1. brucite magnesium dihydroxide: r2SCAN+rVV10 volume 7.8 Å3/atom; vs experimental value: volume = 8.15 Å³/atom (diffraction)